When La₃B₃N (No. 160) is calculated with r²SCAN, the density is 5.69 g/cm³, the energy above competing phases is 55 meV/atom, the cohesive energy is 5.75 eV/atom and the states at Fermi level is 0.33 per eV per atom.
When a neutral nitrogen vacancy defect in ZnZr₂N₃ (No. 160) is calculated with r²SCAN, the change of the net moment by a vacancy is 0.00 μB.
We ran r²SCAN on MoNi₆Si (No. 225) and found that its volume is 11 Å³ per atom.
We ran G0W0 with spin-orbit coupling on K₄AgAsSe (No. 160) and found that its calculated band gap is 1.7 eV.
When the (011) surface of CoIn2 (Fddd) is calculated with RPBE, the adsorption energy of O by RPBE is 0.59 eV, the adsorption energy of CO by RPBE is -1.56 eV and the adsorption energy of O less that of CO by RPBE is 2.15 eV.
We ran r²SCAN on ZrN (No. 166) and found that its density is 7.24 g/cm³, its energy above competing phases is 33 meV/atom, its cohesive energy is 7.16 eV/atom and its states at Fermi level is 0.34 per eV per atom. Experimentally, ZrN (Fm-3m) has a density of 7.32 g/cm³ (theoretical density). Experimentally, ZrN (NaCl type, Fm-3m) has a cohesive energy of 7.52 eV per atom.
When the (010) surface of BaIrAs2 (Cmcm) is calculated with GGA-PBEsol, the surface energy is 0.7 J/m².
When Na₃BO₃ (No. 167) is calculated with r²SCAN, the density is 2.41 g/cm³, the energy above competing phases is 31 meV/atom and the cohesive energy is 4.67 eV/atom.
We ran r²SCAN on GeSiHCl (No. 156) and found that its formation energy is -0.4 eV per atom.
We ran HSE06+MBD-FI (on r2SCAN+rVV10's structures) on SnSb₂O₆(OH)₂ (No. 12) (scheme: MBD-FI, parts: layers) and found that its exfoliation energy in HSE06+MBD-FI is 51.5 meV/Å².
When the LaAgTa₂O₇(100) surface (No. 91) is calculated with r²SCAN, the ionization energy is 4.6 eV.
We ran r2SCANh on WSb₂O₆ (No. 4) and found that its volume is 14 Å³ per atom. As measured, WSb2O6 (P-1) has a volume of 14.04 Å³/atom (295 K, diffraction).
When Cs₈PbSn₇I₈O₄₈ (No. 149) is calculated with r2SCANh, the calculated band gap with spin-orbit coupling is 3.79 eV, the density is 4.87 g/cm³ and the energy above competing phases is 47 meV/atom.
When the CoNiSi₂(123̄2) surface (No. 146) (spin-restricted) is calculated with r²SCAN, the surface energy is 1.6 J/m².
We ran r2SCAN+rVV10 on LaPtCd₂ (No. 63) and found that its bulk modulus is 87 GPa.
We ran r2SCAN+rVV10, with faces that a learned potential relaxed and DFT didn't on Zr₆AuAl₂ (No. 189) (face: (0 0 1)) and found that its formation energy of a 5 nm particle, from slabs that a learned potential relaxed and DFT didn't is -0.067 eV per atom.